optB88-vdW gives ZrSSe (P3m1, No. 156) a G_Hill of 23.67 GPa, an E_Hill of 58.48 GPa, a single-crystal elastic constant C11 of 123.6 GPa, a single-crystal elastic constant C12 of 27.10 GPa and a single-crystal elastic constant C13 of 10.85 GPa.

SevenNet-0 (machine-learned potential) gives a 2D form of CuAuO4F2 (remark: doubtful: it relaxed to a cell whose proportions differ from the given one's by over 8%) a formation energy from the elements of -0.4 eV atom⁻¹.

LDA predicts that Cu3AgPt (R3m, No. 160) has a V/N of 13 Å³ per atom.

rev-vdW-DF2 predicts that MoWN3F3 (Cm, No. 8) has a density of electronic states g(E) within roughly 0.2 eV on either side of the Fermi level of 0.395 states/eV per atom.

GW (G0W0@PBE) predicts that Tl3SbS3 (R3m, No. 160) (uniaxial strain ε = +2.25% along [11-20]) has a calculated lowest direct bandgap of 1.750 eV.

Experimentally, unstrained WSe2 (P63/mmc) has a highest zone-centre phonon of 310 cm⁻¹ (resonant Raman scattering). GFN1-xTB (tight binding) gives 2H-WSe2 (P63/mmc) (+3.6% biaxial strain in the (0001) plane) (remark: without LO-TO splitting) an ω_max(Γ) of 296 cm^-1.

PBE gives a sheet of Bi2Se3 (+2% biaxial strain in its plane) a lowest ω_opt(Γ) (< 0 if imaginary) of 36.17 cm^-1.

PBEsol gives ordered Hf0.5Ti0.5Si (Pmn21, No. 31) (uniaxial strain ε = -1% along [100]) a V/N of 16 Å³ per atom.